First-principles data

Experimentally, EuTe (Fm-3m) has a Debye temperature of 189 K (single crystal, from elastic constants, from ultrasonic elastic constants at 77.6 K). rock-salt EuTe was studied in rVV10, where its longitudinal wave velocity vl equals 3.24 km/s, its shear sound velocity equals 1.91 km/s and its TD equals 187 K. Experimentally, Rh3Zr (Pm-3m) has a Debye temperature of 436 K (calorimetric). L12 Rh3Zr was studied in GGA-PBE, where its longitudinal wave velocity vl equals 5.81 km/s, its shear sound velocity equals 3.24 km/s and its TD equals 428 K. Within revPBE, Al20Ti2La (Fd-3m, No. 227) is found to have a longitudinal wave velocity vl of 7.13 km/s, a shear sound velocity of 4.32 km/s and a TD of 545 K. When AgCl (Fm-3m) is measured, the longitudinal speed of sound is 3.114 km/s (rock salt, 295 K, Hill average of single-crystal elastic constants, ultrasonic pulse), the transverse speed of sound is 1.194 km/s (rock salt, 293 K, Hill average of single-crystal constants, ultrasonic pulse) and the Debye temperature is 183 K. rock-salt AgCl was studied in revTPSS, where its longitudinal wave velocity vl equals 3.18 km/s, its shear sound velocity equals 1.00 km/s and its TD equals 111 K. Experiment gives As2S3 (amorphous) a longitudinal speed of sound of 2.58 km/s (290 K), a transverse speed of sound of 1.49 km/s (290 K) and a Debye temperature of 165 K (low-temperature limit). Within r²SCAN+D3, orpiment (As2S3) (P21/c, No. 14) is found to have a longitudinal wave velocity vl of 3.33 km/s, a shear sound velocity of 1.98 km/s and a TD of 209 K. Measurements on S (Fddd) find a Debye temperature of 180 K (calorimetric, from specific heat between 1/2 and 3/4 of the Debye temperature). Within r²SCAN, rhombohedral S (R-3) is found to have a longitudinal wave velocity vl of 2.58 km/s, a shear sound velocity of 1.55 km/s and a TD of 167 K. When ZrC (Fm-3m) is measured, the longitudinal speed of sound is 8.24 km/s (298 K) and the Debye temperature is 649 K (NaCl type, calorimetric). Within r²SCAN, rock-salt ZrC (Fm-3m, No. 225) is found to have a longitudinal wave velocity vl of 8.37 km/s, a shear sound velocity of 5.12 km/s and a TD of 714 K. In experiments on CrB2 (P6/mmm), the Debye temperature is 726 K. AlB2-type CrB2 was studied in rVV10, where its longitudinal wave velocity vl equals 9.82 km/s, its shear sound velocity equals 5.96 km/s and its TD equals 986 K. Measurements on Os (P63/mmc) find a longitudinal speed of sound of 5750 m/s (polycrystal, 293 K), a transverse speed of sound of 3340 m/s, or 3.34 km/s (hcp) and a Debye temperature of 500 K (0 K). Within r²SCAN+D4, hexagonal close-packed Os is found to have a longitudinal wave velocity vl of 6.01 km/s, a shear sound velocity of 3.55 km/s and a TD of 486 K. As measured, CoSb3 (Im-3) has a longitudinal speed of sound of 4.76 km/s (skutterudite, 298 K, 99% dense), a transverse speed of sound of 2.643 km/s and a Debye temperature of 306 K (from elastic constants, from measured speeds of sound). CoSb3 (Im-3) was studied in GGA-PBEsol, where its longitudinal wave velocity vl equals 4.83 km/s, its shear sound velocity equals 2.86 km/s and its TD equals 332 K. Measurements on AlV2C (P63/mmc) find a longitudinal speed of sound of 7.989 km/s (polycrystal, ultrasonic speeds of sound), a transverse speed of sound of 4.91 km/s (by ultrasonic pulse echo, on a polycrystal) and a Debye temperature of 681 K (211 MAX phase, calorimetric). Within MS2, AlV2C MAX phase is found to have a longitudinal wave velocity vl of 8.61 km/s, a shear sound velocity of 5.25 km/s and a TD of 758 K. Within BEEF-vdW, CaMn2O4 (Pbcm) is found to have a longitudinal wave velocity vl of 6.20 km/s, a shear sound velocity of 3.72 km/s and a TD of 535 K. tetradymite-type Sb2Te2Se (R-3m) was studied in OFR2, where its longitudinal wave velocity vl equals 2.92 km/s, its shear sound velocity equals 1.71 km/s and its TD equals 172 K. Measurements on Co3YB2 (P6/mmm) find a Debye temperature of 573 K (calorimetric, specific heat). Within rVV10, Co3YB2 (P6/mmm, No. 191) is found to have a longitudinal wave velocity vl of 7.14 km/s, a shear sound velocity of 4.12 km/s and a TD of 610 K. Within LDA, CeTe3 (Cmcm, No. 63) is found to have a longitudinal wave velocity vl of 3.28 km/s, a shear sound velocity of 1.84 km/s and a TD of 191 K. Within r²SCAN+D3, NaAlGe (P4/nmm) is found to have a longitudinal wave velocity vl of 5.03 km/s, a shear sound velocity of 2.95 km/s and a TD of 353 K. Measurements on YNiC2 (Cm) find a Debye temperature of 582 K (calorimetric, relaxation calorimetry). Within vdW-DF-cx, YNiC2 (Amm2) is found to have a longitudinal wave velocity vl of 7.18 km/s, a shear sound velocity of 4.18 km/s and a TD of 600 K. In the lab, TiRh3 (Pm-3m) shows a Debye temperature of 526 K (calorimetric). Within vdW-DF2, TiRh3 (Pm-3m) is found to have a longitudinal wave velocity vl of 5.79 km/s, a shear sound velocity of 3.27 km/s and a TD of 433 K. WNiBa2O6 (Fm-3m, No. 225) was studied in optB88-vdW, where its longitudinal wave velocity vl equals 5.53 km/s, its shear sound velocity equals 3.04 km/s and its TD equals 425 K. In experiments on Sb2Te3 (R-3m), the longitudinal speed of sound is 2900 m/s (bulk reference value), the transverse speed of sound is 1.75 km/s (polycrystal, 300 K, resonant ultrasound) and the Debye temperature is 160 K (trigonal, 80 K). Within PBE+D3, rhombohedral Sb2Te3 (R-3m) is found to have a longitudinal wave velocity vl of 3.33 km/s, a shear sound velocity of 1.96 km/s and a TD of 196 K. Experiment gives AuYGe (P63mc) a Debye temperature of 289 K (calorimetric, T^3 term of the low-temperature specific heat). Within PBE+D3, AuYGe (P63mc, No. 186) is found to have a longitudinal wave velocity vl of 4.21 km/s, a shear sound velocity of 2.33 km/s and a TD of 282 K. Experimentally, GaP (F-43m) has a longitudinal speed of sound of 6.32 km/s (298 K), a transverse speed of sound of 3.75 km/s and a Debye temperature of 436 K (calorimetric, low-temperature limit). Within BEEF-vdW, 3C-GaP is found to have a longitudinal wave velocity vl of 5.97 km/s, a shear sound velocity of 3.58 km/s and a TD of 424 K. Experimentally, NiF2 (P42/mnm) has a longitudinal speed of sound of 6.147 km/s (rutile, 300 K, isotropic Hill average from single-crystal elastic constants, ultrasonic pulse), a transverse speed of sound of 3.088 km/s (rutile, 300 K, isotropic Hill average from single-crystal elastic constants, ultrasonic pulse) and a Debye temperature of 461.9 K (rutile, 300 K, from elastic constants, from Hill average sound velocities at room temperature, ultrasonic pulse). rutile NiF2 (P42/mnm) was studied in r²SCAN, where its longitudinal wave velocity vl equals 6.16 km/s, its shear sound velocity equals 2.97 km/s and its TD equals 435 K. In experiments on Ni3Al (Pm-3m), the Debye temperature is 462 K (from elastic constants, from measured elastic constants). γ′-Ni3Al (Pm-3m) was studied in r²SCAN, where its longitudinal wave velocity vl equals 6.63 km/s, its shear sound velocity equals 3.64 km/s and its TD equals 533 K.